DFT results

| crystal | symmetry | system | method | remark | result | experiment |
|---|---|---|---|---|---|---|
| Ag2LiScCl6 | Fm-3m | at 4.5 GPa | TASK | - | electron band mass 0.44 mₑ | - |
| CuRb5Se3 | P-62m, no. 189 | - | revPBE+D3(BJ) | doubtful: it includes the strain energy of another functional's geometry | formation energy per atom -0.77 eV per atom | - |
| Ti2ZrHfO8 | Cm, no. 8 | [010] axis strained uniaxially by -2% | PBEsol+U | - | computed lowest direct band-gap energy E_dir 3.800 eV | - |
| SnSi2Ge3 | I-4m2, no. 119 | -3% (001) biaxial strain | PBE0 | doubtful: the step to a band edge, which was taken from another method's bands, may not hold here | computed VBM–CBM gap 1.27 eV | - |
| VNb3C2N2 | Cm, no. 8 | [001] axis strained uniaxially by +1% | r2SCAN | - | density of states within about 0.2 eV of the Fermi energy 0.532 states/eV per atom | - |
| ordered Sn0.25Ge0.75Se | C2/m, no. 12 | - | PBEsol | - | mean atomic volume 22.6 Å³ per atom | - |
| LuScO3 | P21/m, no. 11 | - | PBEsol | - | softest optical mode frequency at q = 0 (negative if unstable) 82.30 cm⁻¹; mean electronic dielectric constant ε∞ 4.636; static refractive index n(0) averaged over directions 2.153 | - |
| CdCl2 | - | two-dimensional crystal | WC | - | CBM depth below vacuum 3.57 eV | - |
| SnWO5 | Pm | -0.8% biaxial strain in the (001) plane | r2SCAN | doubtful | reciprocal of the direction-averaged inverse hole effective mass 2.076 mₑ | - |
| ordered Ge0.25Si0.75O2 | C2/m, no. 12 | -1% (010) biaxial strain | PET-MAD-S 1.6 (machine-learned potential) | - | elastic strain energy 2.509 meV per atom; average in-plane stress (tensile positive) -5.070 GPa | - |
| ordered Sc0.5Al0.5N | P4/mmm, no. 123 | +1.6% (110) biaxial strain | LDA | - | softest optical mode frequency at q = 0 (negative if unstable) 105.8 cm⁻¹ | - |
| NbAs | I41md, no. 109 | - | LDA | - | mean atomic volume 16.9 Å³ per atom | volume 17.39 Å³/atom (diffraction) |
| K4Au6S5 | P31m | - | PBEsol | - | reciprocal of the direction-averaged inverse hole effective mass 1.882 mₑ | - |
| MoTi3CN3 | Amm2, no. 38 | - | GFN1-xTB (tight binding) | - | softest optical mode frequency at q = 0 (negative if unstable) -114.0 cm⁻¹ | - |
| Mg3ScAg4 | Im-3m | - | PBEsol | - | DOS(EF) 0.627 states/eV per atom | - |
| MnKCsF4 | I4mm, no. 107 | using the RbKMnF4 cell parameters | r2SCAN | - | net spin moment 0.71 μ_B/atom | - |
| Cr2HfN3 | I4/mmm, no. 139 | - | PBEsol | - | net spin moment 0.88 μ_B/atom | - |
| ScCu3In2O6 | C2/m | +1% uniaxial strain along [010] | PBEsol | doubtful | reciprocal of the direction-averaged inverse hole effective mass 3.216 mₑ | - |
| Cu3Ir3V2 | P-4m2, no. 115 | - | BLYP | - | density of states within about 0.2 eV of the Fermi energy 0.844 states/eV per atom; spin polarisation in the vicinity of the Fermi level 50.23 %; largest local magnetic moment (spin contribution) 1.078 Bohr magnetons | - |
| CaMgAsBr | Pmm2 | at 2 GPa | PBE | - | mean atomic volume 24.5 Å³ per atom | - |
| YAgOTe | P3m1 | - | MACE-MPA-0 (machine-learned potential) | doubtful: it relaxed to a cell whose proportions differ from the given one's by over 8% | GH 10.16 GPa; VRH-averaged elastic modulus E 28.73 GPa; stiffness matrix element C11 84.17 GPa; stiffness matrix element C12 63.22 GPa; stiffness matrix element C13 41.14 GPa; stiffness matrix element C33 63.16 GPa | - |
| NbMo | Pm-3m | - | MACE-MPA-0 (machine-learned potential) | - | mean atomic volume 16.9 Å³ per atom | - |
| Pt2Ti2GeSi | Pmn21, no. 31 | - | PBE | - | formation energy per atom -0.90 eV per atom | - |
| La2S3 | Pnma, no. 62 | +1.5% (001) biaxial strain | PET-OMat-S (machine-learned potential) | - | mean atomic volume 25.6 Å³ per atom | unstrained La2S3 (Pnma): volume 25.78 Å³/atom (diffraction) |